[r²SCAN+U] pyrochlore Yb2Mn2O7: magnetic moment = 0.73 μB per atom [expt.: saturation moment per atom 0.7909 μB (powder, 5 K, magnetization versus field)]